When indium metal (C2/m) is calculated with r²SCAN+rVV10, the average volume per atom is 26 A^3/atom. In the lab, In (I4/mmm) shows a volume of 26.02 Å³/atom (diffraction).
When CaGeO3 (R-3) is calculated with DFT-HSE06, the average volume per atom is 12 A^3/atom. As measured, CaGeO3 (Pnma) has a volume of 10.32 Å³/atom (diffraction).
When Ti2TaB4 (titanium tantalum boride) (Pmm2) is calculated with DFT-r2SCAN, the average volume per atom is 10 A^3/atom.
When BaIrN (barium iridium nitride) (P42/mmc) is calculated with r²SCAN+D3, the average volume per atom is 20 A^3/atom.
We ran DFT-PBE on Ba2PtBi2 (Imm2) and found that its average volume per atom is 36 A^3/atom.
We ran DFT-r2SCAN on HgInAlTe4 (mercury indium aluminum telluride) (I-4) and found that its average volume per atom is 34 A^3/atom.
When TaBeB (Pnma) is calculated with DFT-r2SCAN, the average volume per atom is 10 A^3/atom.
We ran DFT-r2SCAN on Rb2TiO3 (P21/m) and found that its average volume per atom is 18 A^3/atom.
When Li6Nd(BO3)3 (P21/c) is calculated with DFT-r2SCAN, the average volume per atom is 10 A^3/atom.
We ran r²SCAN+rVV10 on KIrS2 (potassium iridium sulfide) (R-3m) and found that its average volume per atom is 20 A^3/atom.
When Pr3NbSb5 (P63/mcm) is calculated with r²SCAN+rVV10, the average volume per atom is 27 A^3/atom.
When the La-Co-Sn compound LaCoSn2 (Cmcm) is calculated with DFT-PBEsol, the average volume per atom is 23 A^3/atom.
When the Cu-Hg compound CuHg2 (P4/mmm) is calculated with r²SCAN+rVV10, the average volume per atom is 20 A^3/atom.
We ran r²SCAN+rVV10 on GaSe (P-6m2) and found that its average volume per atom is 25 A^3/atom. As measured, it has a volume of 24.14 Å³/atom (diffraction).
We ran DFT-r2SCAN on dilithium carbonate (Cmc21) and found that its average volume per atom is 9 A^3/atom. Experimentally, Li2CO3 (C2/c) has a volume of 9.73 Å³/atom (diffraction).
When In2ZrBr3Cl3 (R3) is calculated with r²SCAN+rVV10, the average volume per atom is 30 A^3/atom.
We ran DFT-r2SCAN on Ca2LaNbN4 (calcium lanthanum niobium nitride) (Cm) and found that its average volume per atom is 16 A^3/atom.
When LiGaPo2 (P-4m2) is calculated with r²SCAN+rVV10, the average volume per atom is 32 A^3/atom.
We ran DFT-r2SCAN on Mg7Zn2Te3O18 (C2/c) and found that its average volume per atom is 11 A^3/atom.
We ran DFT-r2SCAN on hafnium diantimonide (I4/mcm) and found that its average volume per atom is 24 A^3/atom. Experiment gives HfSb2 (Pnnm) a volume of 24.00 Å³/atom (diffraction).
We ran r²SCAN+rVV10 on Sc2Sn3S7 (scandium tin sulfide) (C2/m) and found that its average volume per atom is 25 A^3/atom.
When Na3VSeS3 (Cc) is calculated with r²SCAN+rVV10, the average volume per atom is 22 A^3/atom.
We ran r²SCAN+rVV10 on KLa2GeCl2 (P-3m1) and found that its average volume per atom is 29 A^3/atom.
We ran DFT-r2SCAN on sodium lutetium germanate (Pnma) and found that its average volume per atom is 13 A^3/atom.